Experimentally, K3FeO3 (C2/m) has a volume of 18.04 Å³/atom (diffraction). At the r2SCAN+U level, K$_{3}$FeO$_{3}$ [C2/m, #12] shows a V/N of 17.9 Å3/atom.
At the r2SCAN+U level, Cs2V5O13 [I4mm] shows a V/N of 17.9 Å3/atom.
According to r2SCAN+U, Sr$_{2}$V$_{3}$O$_{9}$ [Cc, #9] has a V/N of 13.2 Å3/atom.
At the r2SCAN level, SnMoO$_{4}$ [I4$_{1}$md, #109] shows a V/N of 11.8 Å3/atom.
As measured, Mg3(PO4)2 (P21/c) has a volume of 12.24 Å³/atom (296 K, diffraction). According to r2SCAN, chopinite Mg3(PO4)2 [P21/c] has a V/N of 11.0 Å3/atom.
At the r2SCAN level, AgGa$_{5}$Se$_{4}$S$_{4}$ [P$\bar{4}$2m, #111] shows a V/N of 23.5 Å3/atom.
At the r2SCAN level, AgMnCr$_{4}$S$_{8}$ [F$\bar{4}$3m, #216] shows a V/N of 18.6 Å3/atom.
At the r2SCAN level, GdCuOSe [P4/nmm, #129] shows a V/N of 16.7 Å3/atom.